Simulation summary

WC predicts that NiSi2 (nickel disilicide) (Fm-3m, #225) (-0.75% biaxial strain parallel to (110)) has a calculated band gap of 0.00 eV. HSE06 gives ordered Ge0.75Si0.25 (R3m, #160) (+1% biaxial strain parallel to (0001)) a calculated band gap of 0.87 eV. r²SCAN predicts that alpha-copper gallium oxide (+0.5% biaxial strain parallel to (10-10)) has a calculated band gap of 1.24 eV. As measured, unstrained CuGaO2 (R-3m) has a band gap of 2.55 eV (powder, optical absorption). LDA predicts that AuCuIn2 (Amm2, #38) has a calculated band gap of 0.00 eV. DD-RSH-CAM predicts that Ga2InP3 (I-4m2, #119) (+1.2% biaxial strain parallel to (001)) has a calculated band gap of 1.90 eV. PBEsol gives ordered GaP0.5As0.5 (P2_1/m, #11) a calculated band gap of 0.35 eV. In experiments on GaP0.5As0.5 (alloy, F-43m), the band gap is 2.05 eV. HISS+SOC gives PtS (P42/m) a calculated band gap of 1.91 eV. Experiment gives PtS (P42/mmc) an optical gap of 0.8 eV (300 K, direct). DD-r2SCANH predicts that ordered Ga0.5Al0.5N (R3m, #160) has a calculated band gap of 4.48 eV. r²SCAN predicts that BiLu2N (P4/nmm, #129) (lattice parameters set to La2NBi values) has a calculated band gap of 0.00 eV. r²SCAN predicts that La2O4SeTeY2 (Amm2, #38) (+2% biaxial (001) strain at constant perpendicular cell length) has a calculated band gap of 2.42 eV. LDA predicts that HfScNi4Si4 (Cmmm) has a calculated band gap of 0.00 eV. HSE06 predicts that NbSi6W2 (C222, #21) has a calculated band gap of 0.00 eV. HISS+SOC gives ordered Rb0.5K0.5SbF4 (C2, #5) a calculated band gap of 6.26 eV. r2SCANh+SOC gives ordered Hf0.5Zr0.5GeO4 (Cm, #8) a calculated band gap of 5.35 eV. PBE0 predicts that Cd2MgS2Te (P3m1, #156) has a calculated band gap of 1.71 eV. r²SCAN predicts that cubic indium nitride has a calculated band gap of 0.00 eV. In experiments on InN (F-43m), the band gap is 0.61 eV (zincblende, direct).